Calculated properties

gallium tin oxide (GaSnO₃) (P3̄1m, #162)
functional: HLE16
mean clamped-ion dielectric constant: 3.562
direction-averaged n(0): 1.887

silver gallium oxide (I4̄2d, #122), uniaxial strain ε = -1.2% along [110]
functional: v2-sregTM
remark: doubtful: the gap is so narrow that the bands may be crossed or inverted
theoretical band gap Eg: 0.14 eV
measured: unstrained AgGaO2 (α, delafossite, R-3m): band gap = 2.38 eV

HfMoCN (Pmn2₁, #31)
functional: BEEF-vdW
formation energy: -0.53 eV atom⁻¹

Ag2Rh5 (I4/mmm), +2% uniaxial strain along [001]
functional: PBEsol
V/N: 14.5 Å^3/atom

Mg₂Hg₃OTe₄ (R3m, #160)
functional: MACE-MPA-0 (machine-learned potential)
V/N: 32.2 Å^3/atom

hcp cadmium metal, 1.5 GPa
functional: PET-OMat-S (machine-learned potential)
remark: doubtful: it relaxed to a cell whose proportions differ from the given one's by over 8%; without LO-TO splitting
highest optical phonon frequency at Γ: 121 cm-1

ErAuCu4 (F-43m), -2.4% biaxial strain in the (001) plane
functional: HSE06
net magnetization: 0.52 Bohr magnetons per atom

manganese diantimonide (I4/mcm, #140)
functional: MACE-MPA-0 (machine-learned potential)
bulk modulus B: 50 GPa

barium strontium magnesium oxide (BaSr₂Mg₂O₅) (C2/m, #12)
functional: HSE06
average electron effective mass: 0.59 m_e

intermetallic NbPt (P4/mmm, #123), cell parameters taken from NbRh
functional: HISS
density of states N(E) averaged over approximately EF ± 0.2 eV: 0.504 states/eV per atom
average Fermi velocity: 7.392 10⁵ m/s

intermetallic TaTiW₂ (Fm3̄m, #225)
functional: SevenNet-0 (machine-learned potential)
bulk modulus B: 212 GPa

titanium trisulfide (Cmcm, #63), +1.5% biaxial strain parallel to (010)
functional: HSE06+D3(BJ)
theoretical band gap Eg: 1.00 eV
measured: TiS3 (P21/m): optical gap = 1.07 eV (at an unstated temperature, from the photocurrent's spectrum, on interconnected ribbons)

barium magnesium oxide (Ba₃MgO₄) (Pmmm, #47)
functional: r2SCAN+D4
hole effective mass mh* harmonically averaged over directions: 0.851 m_e

nitrogen (P6₃/mmc, #194), uniaxial strain ε = +4.5% along [112̄0]
functional: BEEF-vdW
V/N: 22.2 Å^3/atom

In2Te2BrI (Cm)
functional: LDA
V/N: 34.9 Å^3/atom

GaBP2 (P-4m2)
functional: PBEsol
lowest ω_opt(Γ) (< 0 if imaginary): 162.5 cm-1

dicobalt boride (C2/m, #12)
functional: PBEsol
lowest ω_opt(Γ) (< 0 if imaginary): 194.4 cm-1

hafnium tin oxide (Hf₃SnO₈) (I4̄2m, #121)
functional: HSE06+BSE
589 nm refractive index with excitonic contributions included: 2.202

SrYAgSe3 (Cmcm)
functional: HSE06
unit cell dimension a: 4.180 angstrom
cell parameter along the b axis: 13.81 angstrom
unit-cell parameter c: 10.71 angstrom
crystallographic density Dx: 5.597 g/cm3
average nearest-neighbor distance ⟨dNN⟩: 2.742 angstrom

Al2PAs (C2/m)
functional: TM
theoretical band gap Eg: 0.57 eV

intermetallic Fe₇Pd (R3̄m, #166)
functional: r²SCAN
V/N: 12.3 Å^3/atom

intermetallic IrCo (Fddd, #70)
functional: PBEsol
remark: doubtful: it relaxed to a cell whose proportions differ from the given one's by over 8%
V/N: 12.1 Å^3/atom

Ba₂Ag₂S₂Se (C2/m, #12), +1.5% biaxial strain parallel to (001)
functional: PBEsol
lowest ω_opt(Γ) (< 0 if imaginary): 50.94 cm-1

cesium potassium magnesium antimonide (CsKMg₂Sb₂) (P4mm, #99)
functional: PBEsol
second-order elastic constant C13: 11.71 GPa
second-order elastic constant C33: 22.71 GPa
second-order elastic constant C44: 7.79 GPa
ν_VRH: 0.244
polycrystalline longitudinal sound velocity: 3.055 km/s
polycrystalline transverse sound velocity: 1.777 km/s

intermetallic PtAg₃ (Pm3̄m, #221), uniaxial strain ε = +3% along [111]
functional: r2SCAN+SOC
density of states N(E) averaged over approximately EF ± 0.2 eV: 0.291 states/eV per atom
total energy per atom referenced to zero strain: 6.688 meV per atom
applied uniaxial stress (σ > 0 for tension): 4.292 GPa

Fr₂NaGaCl₅F (I4mm, #107), sheared by +5.4% between the [110] and [001] axes
functional: r²SCAN
theoretical direct band gap: 3.602 eV

Zn₄S₃Se (Pmm2, #25)
functional: r²SCAN
remark: without LO-TO splitting
highest optical phonon frequency at Γ: 329 cm-1

mercuric telluride (F4̄3m, #216), uniaxial strain ε = +1% along [111]
functional: HSEsol
theoretical band gap Eg: 0.00 eV
measured: unstrained HgTe (F-43m): band gap = 0.0 eV (300 K)

Cu₂InAlTeSe₃ (P1, #1)
functional: PBEsol
remark: doubtful: the gap is so narrow that the bands may be inverted
hole effective mass mh* harmonically averaged over directions: 0.143 m_e

Si₃Al₅ (Cmmm, #65)
functional: WC
remark: doubtful
density of states N(E) averaged over approximately EF ± 0.2 eV: 0.380 states/eV per atom

yttrium ruthenium silver carbide (Y₂RuAgC) (P4/mmm, #123)
functional: HSE06
formation energy: -0.48 eV atom⁻¹

TiIn (P4/mmm)
functional: PET-OMAD-S (machine-learned potential)
second-order elastic constant C44: 83.55 GPa
ν_VRH: 0.271
polycrystalline longitudinal sound velocity: 4.789 km/s
polycrystalline transverse sound velocity: 2.684 km/s
elastic-constant Debye temperature TD: 336.6 K